Q: What does r²SCAN give for tetragonal Mo2PrSi2C [P4/mmm] (biaxial ε_∥ = -2.25%, (001) plane)?
A: The volume is 15.7 Å³ per atom.
In experiments on unstrained Mo2PrSi2C (P4/mmm), the volume is 16.01 Å³/atom (295 K, diffraction).

Task: estimate the GGA-PBEsol result for tetragonal NiMnSi4 [P4/mmm].
Answer: volume 12.7 Å³ per atom

Task: estimate the GGA-PBEsol result for monoclinic HfTa3O8 [P2/c].
Answer: volume 10.2 Å³ per atom

Q: What does SevenNet-l3i5 (machine-learned potential) give for tetragonal Pu2SOH2 [P-4m2]?
A: The volume is 15.8 Å³ per atom.

Task: estimate the r²SCAN result for tetragonal NbCu3Te4 [I-42m].
Answer: volume 27.0 Å³ per atom

Q: What does MEAM (force field) give for tetragonal Cu3Pt [P4/nmm] (biaxial ε_∥ = +2.4%, (001) plane) (remark: doubtful: it relaxed to a cell whose proportions differ from the given one's by over 8%)?
A: The volume is 12.9 Å³ per atom.

Q: What does GGA-PBEsol give for MgSn2CdTe4 [P2/m]?
A: The volume is 28.9 Å³ per atom.

Task: estimate the PET-MAD-S 1.6 (machine-learned potential) result for Ag4Cd2SnGeS8 [Pm].
Answer: volume 23.8 Å³ per atom

Task: estimate the BEEF-vdW result for monoclinic C12H6Se6 [C2/c] (pressurized to 2 GPa).
Answer: volume 14.3 Å³ per atom
When C12H6Se6 (C2/c) at ambient pressure is measured, the volume is 16.01 Å³/atom (295 K, diffraction).

Q: What does GGA-PBEsol give for monoclinic Ga2As2Se3Te3 [P2/m] (+1% uniaxial deformation along [010])?
A: The volume is 24.2 Å³ per atom.

Task: estimate the r²SCAN+D3(BJ) result for monoclinic TaPCl [Cm] (biaxial ε_∥ = -1%, (001) plane).
Answer: volume 18.7 Å³ per atom

Task: estimate the PET-MAD-S 1.6 (machine-learned potential) result for monoclinic GaCuTeS [Cc] (biaxial ε_∥ = -2%, (001) plane).
Answer: volume 22.3 Å³ per atom

Task: estimate the HSE result for tetragonal AuNb8 [I4/mmm] (biaxial ε_∥ = +1%, (001) plane).
Answer: volume 17.9 Å³ per atom

Q: What does HSE give for cubic PbCsBr3?
A: The volume is 42.4 Å³ per atom.
Measurements on it find a volume of 40.45 Å³/atom (diffraction).

Q: What does SevenNet-l3i5 (machine-learned potential) give for tetragonal IrErSi3 [I4mm] (-0.8% uniaxial deformation along [001])?
A: The volume is 17.1 Å³ per atom.

Q: What does GFN1-xTB (tight binding) give for hexagonal Ti2S [P63/mmc]?
A: The volume is 16.7 Å³ per atom.
When Ti2S (Pnnm) is measured, the volume is 14.72 Å³/atom (diffraction).

Q: What does GGA-PBEsol give for monoclinic Al5Cu3Ag2 [Cm] (biaxial ε_∥ = -1.6%, (100) plane)?
A: The volume is 14.7 Å³ per atom.

Q: What does r²SCAN give for monoclinic Zn2CuCdO4 [P2/m] (pressurized to 12 GPa)?
A: The volume is 10.0 Å³ per atom.

Task: estimate the GGA-PBEsol result for rhombohedral AlGa3AsSb3 [R3m].
Answer: volume 27.3 Å³ per atom

Q: What does r²SCAN give for rhombohedral ZnTi2N [R-3m] (+2.4% uniaxial deformation along [1-100])?
A: The volume is 13.1 Å³ per atom.

Q: What does r²SCAN+D3(BJ) give for monoclinic Ga2TeSe4 [C2/m]?
A: The volume is 26.3 Å³ per atom.

Task: estimate the GGA-PBEsol result for orthorhombic FeAl2V [Cccm].
Answer: volume 13.1 Å³ per atom

Q: What does r²SCAN-L give for InAl7N2As6 [Pmm2]?
A: The volume is 19.7 Å³ per atom.

Task: estimate the GGA-PBEsol result for monoclinic Ge3Sn4 [C2/m].
Answer: volume 24.3 Å³ per atom